First-principles data

Formula; Space group; Case; Functional; Remark; Result; expt.
ordered Sc0.25Al0.75BN2; Pm; -; r2SCAN; doubtful; harmonic average of the effective mass of holes over crystal directions 0.929 m₀; -
cubic HfO2; Fm-3m; -; WC; -; V/N 10.7 Å³ per atom; volume 11.15 Å³/atom (diffraction)
chalcopyrite MgSiP2; I-42d; -; PBEsol; -; "D_calc 2.292 g/cm3; ⟨d_NN⟩ 2.322 Å; a-axis lattice constant 5.735 Å; unit cell dimension c 10.07 Å; mean P-site bond distance (CN = 2) 2.248 Å"; density 2.296 g/cm³ (chalcopyrite, X-ray), a = 5.72, c = 10.12 Å (chalcopyrite, 298 K)
intermetallic MgZr2TiBi2; Immm; (001)-plane biaxial strain: +1%; PBE; -; "DOS near E_F (about ±0.2 eV) 0.672 states/eV per atom; energy relative to the unstrained structure 1.838 meV atom⁻¹; half-trace of the in-plane stress tensor (compression negative) 1.312 GPa"; -
intermetallic PtPd3CuAl3; P4mm; -; r2SCAN; -; DOS near E_F (about ±0.2 eV) 0.310 states/eV per atom; -
SnSi2Ge3; Cm; -; PBEsol; -; V/N 23.5 Å³ per atom; -
intermetallic RhPd2; C2/m; -2.25% uniaxial deformation along [100]; PBE; -; "a-axis lattice constant 13.96 Å; lattice constant b 2.808 Å; unit cell dimension c 4.758 Å; D_calc 11.84 g/cm3; ⟨d_NN⟩ 2.696 Å; minimum first-shell distance around Rh 2.662 Å"; -
Sr2HfSnO6 (strontium hafnium tin oxide); P4/mmm; -; PW91; -; computed energy band gap 2.62 eV; -
WSTe; P-6m2; -; HSE06; doubtful: the gap is so narrow that the bands may be crossed or inverted; computed smallest direct gap 0.092 eV; -
HfSi5N8; I-4; -; rev-vdW-DF2; -; computed smallest direct gap 3.488 eV; -
ScBiO2Te; I4mm; -; PET-OMAD-S (machine-learned potential); -; V/N 17.7 Å³ per atom; -
Pb2TiSnO6; P4/mmm; -; PBE; -; "D_calc 8.465 g/cm3; ⟨d_NN⟩ 2.154 Å; a-axis lattice constant 4.061 Å; unit cell dimension c 8.054 Å; mean Pb-site bond distance (CN = 12) 2.864 Å"; -
Sn2GeMgO4; -; sheet, +1.6% uniaxial strain along a shortest lattice vector; PBEsol; -; "a-axis lattice constant 4.069 Å; lattice constant b 6.961 Å; ⟨d_NN⟩ 2.020 Å; z_max − z_min of the atomic positions 2.330 Å; minimum first-shell distance around Ge 1.994 Å; maximum distance from Ge to its first-shell neighbors 2.165 Å"; -
YVO3 (yttrium vanadium oxide); Pnma; initialized in the P21/c phase; PBEsol; -; total magnetic moment per atom 0.40 μB/atom; -
ordered Sn0.2Si0.8C; P3m1; -; PBE+D3; -; harmonic average of the effective mass of holes over crystal directions 0.600 m₀; -
InGaAsSb; R3m; +3% biaxial strain in the (0001) plane; LDA; -; computed energy band gap 0.00 eV; -
dhcp Ag; -; -; EAM (force field); -; V/N 17.2 Å³ per atom; volume 18.04 Å³/atom (diffraction)
1T-TaSe2; P-3m1; P = 2 GPa; LDA (VWN); -; "DOS near E_F (about ±0.2 eV) 0.471 states/eV per atom; mean carrier speed at the Fermi energy 5.994 10⁵ m/s"; -
AgP2 (silver phosphide); P2_1/c; [001], [010] shear strain component = +3%; PBE0; -; computed energy band gap 1.97 eV; -
SrMgOS; R3m; -; LAK; -; computed smallest direct gap 3.239 eV; -
MgZnO2; Cmmm; +1.6% biaxial strain in the (001) plane; PBE; without LO-TO splitting; ω_max(Γ) 568 cm^-1; -
InAlO3 (indium aluminum oxide); R32; -; LDA; doubtful: it includes the strain energy of another functional's geometry; enthalpy of formation -2.54 eV per atom; -
ZrWGe (zirconium tungsten germanide); Ima2; in the unit cell of ZrWSi; PBE; -; DOS near E_F (about ±0.2 eV) 0.527 states/eV per atom; -
intermetallic Ag5AuSn2; Pmm2; in the unit cell of Ag5CuSn2; PBE; -; DOS near E_F (about ±0.2 eV) 0.294 states/eV per atom; -
V7PbO12 (vanadium lead oxide); C2/m; -; r2SCAN; -; highest spin moment of any atom 1.890 Bohr magnetons; -
CdGeSi2O7; C2; in the unit cell of CdSnSi2O7; HSE06@PBE; -; computed energy band gap 3.88 eV; -
ordered Cd0.5Zn0.5Se; R3m; -; LDA; without LO-TO splitting; ω_max(Γ) 236 cm^-1; -
CaTiO3 (calcium titanium oxide); Pm-3m; in the unit cell of SrTiO3; PBEsol0; -; computed smallest direct gap 4.406 eV; unstrained CaTiO3 (orthorhombic perovskite, Pnma): smallest direct gap 3.5 eV (Gamma-Gamma, approximate)
WNbC (tungsten niobium carbide); P3m1; in the unit cell of TaNbC; PBEsol; -; "DOS near E_F (about ±0.2 eV) 0.383 states/eV per atom; mean carrier speed at the Fermi energy 6.144 10⁵ m/s; polarization-averaged intraband plasma energy 5.504 eV; ħω_p,ab 5.338 eV; orientation-averaged ρλ product 10.79 10⁻¹⁶ Ω m²; (ρλ)_ab 11.39 10⁻¹⁶ Ω m²"; -
Mo2STe3; P3m1; P3m1 order with 18% unlike pairs; rev-vdW-DF2; -; "D_calc 7.155 g/cm3; ⟨d_NN⟩ 2.634 Å; a-axis lattice constant 3.449 Å; unit cell dimension c 27.34 Å"; -
ordered SnSe0.5Te0.5; P4/mmm; (100)-plane biaxial strain: +1.5%; r2SCAN; -; "energy relative to the unstrained structure 3.724 meV atom⁻¹; half-trace of the in-plane stress tensor (compression negative) 1.251 GPa"; -
SrCaHfSnO6; F-43m; -; PBE; -; computed smallest direct gap 3.937 eV; -